Computed values

W2CoGe [P4/nmm] was studied in r2SCAN, where its maximum local moment m_max equals 1.73 μ_B, its μ_0M_s equals 0.00 T, its magnitude of the spin polarisation P at the Fermi energy equals 0.00 % and its energy advantage of parallel spin alignment over the best alternative arrangement equals -39.1 meV per magnetic atom. NiCoSb₂ [P3̄m1, #164] was studied in r2SCAN (remark: the magnetic order is undecided), where its maximum local moment m_max equals 0.49 μ_B, its μ_0M_s equals 0.00 T, its magnitude of the spin polarisation P at the Fermi energy equals 0.00 % and its energy advantage of parallel spin alignment over the best alternative arrangement equals -3.7 meV per magnetic atom. CrRb₂Se₃ [C2/m, #12] was studied in r2SCAN+rVV10, where its maximum local moment m_max equals 1.86 μ_B, its μ_0M_s equals 0.00 T and its energy advantage of parallel spin alignment over the best alternative arrangement equals -9 meV per magnetic atom. Within r2SCAN, V₂Nb₆O₇ [Fm3̄m, #225] is found to have a maximum local moment m_max of 1.86 μ_B, a μ_0M_s of 0.08 T, a magnitude of the spin polarisation P at the Fermi energy of 15 % and an energy advantage of parallel spin alignment over the best alternative arrangement of 103 meV per magnetic atom. Within r2SCAN+U+rVV10, NiN₂O₆ [C2/c, #15] is found to have a maximum local moment m_max of 1.69 μ_B, a μ_0M_s of 0.00 T and an energy advantage of parallel spin alignment over the best alternative arrangement of -6 meV per magnetic atom. Within r2SCAN, Co₆Gd₂Ba₂B₆Br [I4/mmm, #139] (remark: the magnetic order is undecided) is found to have a maximum local moment m_max of 7.05 μ_B, a μ_0M_s of 0.00 T, a magnitude of the spin polarisation P at the Fermi energy of 0.00 % and an energy advantage of parallel spin alignment over the best alternative arrangement of 0.0 meV per magnetic atom. Within r2SCAN+D4, Zn₂FeRuP₄O₁₄ [P1̄, #2] is found to have a maximum local moment m_max of 3.33 μ_B, a μ_0M_s of 0.00 T and an energy advantage of parallel spin alignment over the best alternative arrangement of -1 meV per magnetic atom. Within r2SCAN+rVV10, Nb₃NiF₁₈ [P1̄, #2] (remark: the magnetic order is undecided) is found to have a maximum local moment m_max of 2.20 μ_B, a μ_0M_s of 0.12 T and an energy advantage of parallel spin alignment over the best alternative arrangement of 0.0 meV per magnetic atom. Within r2SCAN+U, MoO₂ [Pbcn, #60] is found to have a maximum local moment m_max of 1.19 μ_B, a μ_0M_s of 0.67 T, a magnitude of the spin polarisation P at the Fermi energy of 100 % and an energy advantage of parallel spin alignment over the best alternative arrangement of 7 meV per magnetic atom. Within r2SCAN, Bi₄NiMn₄ [P1̄, #2] (remark: the magnetic order is undecided) is found to have a maximum local moment m_max of 3.94 μ_B, a μ_0M_s of 0.00 T, a magnitude of the spin polarisation P at the Fermi energy of 0.00 % and an energy advantage of parallel spin alignment over the best alternative arrangement of -1 meV per magnetic atom. Within r2SCAN, Lu2Co3Ga [R-3m] (remark: the magnetic order is undecided) is found to have a maximum local moment m_max of 1.64 μ_B, a μ_0M_s of 0.48 T, a magnitude of the spin polarisation P at the Fermi energy of 30 % and an energy advantage of parallel spin alignment over the best alternative arrangement of 3.3 meV per magnetic atom. FeO [P1̄, #2] was studied in r2SCAN+U+rVV10, where its maximum local moment m_max equals 3.43 μ_B, its μ_0M_s equals 0.00 T and its energy advantage of parallel spin alignment over the best alternative arrangement equals -47 meV per magnetic atom. When FeO (Fm-3m) is measured, the ordered moment is 4.03 μB (for Fe, for the composition Fe₀.₉₉O, at 8 K, by neutron diffraction, on a powder).